rutile GeO2 [P42/mnm]
functional: rigid-ion Morse (force field)
remark: without LO-TO splitting
highest optical phonon frequency at Γ: 975 cm^-1
experiment: highest zone-centre phonon 870 cm⁻¹ (rutile, single crystal, nonpolarized backscattering Raman)

monoclinic Cu₂NCl [C2]
functional: PET-MAD-S 1.6 (machine-learned potential)
remark: without LO-TO splitting
highest optical phonon frequency at Γ: 584 cm^-1

trigonal MgZnPI [P3m1]
functional: DFT (PBEsol)
remark: without LO-TO splitting
highest optical phonon frequency at Γ: 392 cm^-1

zinc-blende ZnS [F4̄3m]
functional: PBE+D3
remark: without LO-TO splitting
highest optical phonon frequency at Γ: 302 cm^-1
experiment: highest zone-centre phonon 277 cm⁻¹ (Raman scattering at room temperature)

WO3 [Pm-3m]
functional: DFT-LDA
remark: without LO-TO splitting
highest optical phonon frequency at Γ: 605 cm^-1

tetragonal ordered Zr₀.₅Ti₀.₅N [P4/mmm]
functional: DFT (PBEsol)
remark: without LO-TO splitting
highest optical phonon frequency at Γ: 582 cm^-1

LaYNb2O8 [C2]
functional: MACE-MPA-0 (machine-learned potential)
remark: without LO-TO splitting
highest optical phonon frequency at Γ: 767 cm^-1

tetragonal TiSi₅N₈ [I4̄]
functional: PET-OMat-S+D3(BJ) (machine-learned potential)
remark: without LO-TO splitting
highest optical phonon frequency at Γ: 925 cm^-1

NaH [Fm-3m], -0.5% biaxial strain in the (001) plane
functional: DFT (PBEsol)
remark: without LO-TO splitting
highest optical phonon frequency at Γ: 537 cm^-1
experiment: unstrained NaH (Fm-3m): highest zone-centre phonon 500.3 cm⁻¹ (powder, zone-centre TO phonon)

orthorhombic ZnSiO₃ [Pnma]
functional: MACE-MPA-0 (machine-learned potential)
remark: without LO-TO splitting
highest optical phonon frequency at Γ: 803 cm^-1

tetragonal KMgAs [P4/nmm], +1.5% biaxial strain in the (100) plane
functional: DFT (PBE)
remark: without LO-TO splitting
highest optical phonon frequency at Γ: 285 cm^-1

CuAl [Pm-3m], on the lattice of NiAl
functional: EAM (force field)
remark: without LO-TO splitting
highest optical phonon frequency at Γ: 271 cm^-1

orthorhombic TiMoCoAl [Pmmm], -3% biaxial strain in the (010) plane
functional: DFT (PBE)
remark: without LO-TO splitting
highest optical phonon frequency at Γ: 440 cm^-1

tetragonal Pb₂HfTiO₆ [P4mm]
functional: r2SCAN+rVV10
remark: without LO-TO splitting
highest optical phonon frequency at Γ: 789 cm^-1

ZrGeSi4O12 [C2]
functional: MACE-MPA-0+D3(BJ) (machine-learned potential)
remark: without LO-TO splitting
highest optical phonon frequency at Γ: 1073 cm^-1

rock-salt TiN [Fm-3m]
functional: r2SCAN meta-GGA
remark: without LO-TO splitting
highest optical phonon frequency at Γ: 525 cm^-1

trigonal Mo₂PtCo [P3m1]
functional: MACE-MPA-0 (machine-learned potential)
remark: without LO-TO splitting
highest optical phonon frequency at Γ: 188 cm^-1

W3Ta [P2/m]
functional: PET-MAD-S 1.6 (machine-learned potential)
remark: without LO-TO splitting
highest optical phonon frequency at Γ: 191 cm^-1

cubic Ge₅C₃ [P4̄3m]
functional: GFN1-xTB (tight binding)
remark: without LO-TO splitting
highest optical phonon frequency at Γ: 513 cm^-1

orthorhombic SnGe₂SiO₈ [Pmmm], -1.5% biaxial strain in the (001) plane
functional: DFT (PBE)
remark: without LO-TO splitting
highest optical phonon frequency at Γ: 892 cm^-1

trigonal ordered HgSe₀.₂₅Te₀.₇₅ [P3m1], on the lattice of Cd4SeTe3
functional: SevenNet-l3i5 (machine-learned potential)
remark: without LO-TO splitting
highest optical phonon frequency at Γ: 151 cm^-1

tausonite (SrTiO₃), +2.4% biaxial strain in the (110) plane, other dimensions held
functional: PET-OMAD-S (machine-learned potential)
remark: without LO-TO splitting
highest optical phonon frequency at Γ: 490 cm^-1
experiment: unstrained SrTiO3 (cubic perovskite, Pm-3m): highest zone-centre phonon 546 cm⁻¹ (earlier experimental reports)

orthorhombic Ba₂SrZr₃O₉ [Cmmm]
functional: MACE-MPA-0 (machine-learned potential)
remark: without LO-TO splitting
highest optical phonon frequency at Γ: 763 cm^-1

rhombohedral Al₂InGaS₆ [R3]
functional: SevenNet-0+D3(BJ) (machine-learned potential)
remark: without LO-TO splitting
highest optical phonon frequency at Γ: 375 cm^-1